DFT results

[PBEsol] Bi2CN2O2 (No. 164), -1.2% (10-10) biaxial strain: volume = 15.3 Å³/atom
[rVV10] C28H24N2O4S4 (No. 2), at 2 GPa (remark: doubtful: the cell isn't fully relaxed): volume = 9.1 Å³/atom; vs expt.: C28H24N2O4S4 (P-1) at ambient pressure: volume = 10.78 Å³/atom (296 K, diffraction)
[EAM (force field)] Zr2Ni2Cu (C2/c): volume = 14.7 Å³/atom
[MACE-MPA-0 (machine-learned potential)] Mn-Fe-Co-Ga compound MnFeCo4Ga2 (No. 160): volume = 11.9 Å³/atom
[PBEsol] zinc blende Sn0.5Ge0.5: volume = 28.6 Å³/atom
[LDA] Cd3SeTe2 (I-4m2): volume = 30.6 Å³/atom
[PBEsol] indium aluminum sulfide InAlS3 (No. 194): volume = 20.4 Å³/atom
[EAM (force field)] W-Pd-Pt compound WPd2Pt (No. 139), +4.5% (001) biaxial strain: volume = 15.9 Å³/atom
[PBEsol] Hf3Co6B3Si2Ge (Fmm2), -0.75% biaxial strain in the (001) plane: volume = 11.4 Å³/atom
[SevenNet-0 (machine-learned potential)] K2CaTa2O7 (I4/mmm): volume = 14.6 Å³/atom
[PBEsol] Hf2ZrTiSi4 (Pm): volume = 16.3 Å³/atom
[PBEsol] Mn-Nb-Zn compound Mn3NbZn8 (No. 156), at 10 GPa: volume = 12.6 Å³/atom
[CHGNet 0.3.0 (machine-learned potential)] Ir-Sn compound IrSn4 (No. 68): volume = 24.0 Å³/atom; vs expt.: IrSn4 (I41/acd): volume = 22.66 Å³/atom (diffraction)
[SG4] Cr4BC (No. 127): volume = 8.9 Å³/atom
[PBEsol] V4HfSiN2 (No. 187): volume = 11.9 Å³/atom
[HSE06] TaMoCo3Cu (R3m): volume = 13.2 Å³/atom